First-principles data

* Cs4Cu3Ag (space group Pmm2, no. 25), (001)-plane biaxial strain: -1%: r²SCAN volume 39.6 Å³/atom
* Ca2AlIn3O8 (space group Pm, no. 6): HSE bulk modulus 128 GPa
* L12 ZrPt3: LDA formation energy -1.07 eV/atom [measured: ZrPt3 (P63/mmc): formation enthalpy = -552 kJ/mol, or -1.43 eV/atom (298 K)]
* Ge5SSe3Te (space group R3m, no. 160), (0001)-plane biaxial strain: -1%: GGA-PBEsol (remark: doubtful: it relaxed to a cell whose proportions differ from the given one's by over 8%) lowest optical phonon at the zone centre (negative if imaginary) 45.87 cm⁻¹
* NaInSe2 (space group R-3m, no. 166): PET-OMat-S (machine-learned potential) formation energy -0.80 eV/atom
* MgHg3SeTe3 (space group R3m, no. 160), (0001)-plane biaxial strain: -0.8%: GGA-PBEsol energy relative to the unstrained cell 0.969 meV/atom, mean in-plane stress, positive in tension -0.595 GPa
* LaAgIn3 (space group I4mm): GGA-PBEsol resistivity at 300 K 25.6 μΩ cm
* PtAlO4 (space group Cmmm, no. 65): SevenNet-l3i5 (machine-learned potential) bulk modulus 198 GPa
* MgCdS2 (space group Pmmn, no. 59): PBE0 calculated band gap 2.90 eV
* Zr3AgZn2 (space group P4/mmm, no. 123), (001)-plane biaxial strain: -0.8%: r2SCAN+rVV10 density of states within about 0.2 eV of the Fermi level 0.568 states/eV per atom, energy relative to the unstrained cell 0.456 meV/atom, mean in-plane stress, positive in tension -0.547 GPa
* Ga2TaAsO8 (space group Cmmm): LC-ωPBE calculated smallest direct gap 8.652 eV
* SrZnO2 (space group Pnma), at 8 GPa: r²SCAN calculated smallest direct gap 2.957 eV [measured: SrZnO2 (Pnma): band gap = 3.95 eV (nanostructure, optical absorption edge)]
* Nb2Ti2CN3 (space group P2/m, no. 10): revTPSS calculated band gap 0.00 eV
* VSn2S2Se4 (space group P3m1, no. 156), lattice parameters set to TaSn2S2Se4 values: GGA-PBEsol density of states within about 0.2 eV of the Fermi level 0.480 states/eV per atom, spin polarisation near the Fermi level 72.41 %, largest spin moment on one atom 1.786 μB
* LaAuGa6 (space group P4/mmm, no. 123), (100)-plane biaxial strain: +1%: HSE volume 20.1 Å³/atom
* Sr4PbSe5 (space group I4/m): MACE-MPA-0 (machine-learned potential) shear modulus (Hill average) 27.52 GPa, Young's modulus (Hill average) 68.35 GPa, elastic constant C11 90.24 GPa, elastic constant C12 23.61 GPa, elastic constant C13 17.76 GPa, elastic constant C33 98.50 GPa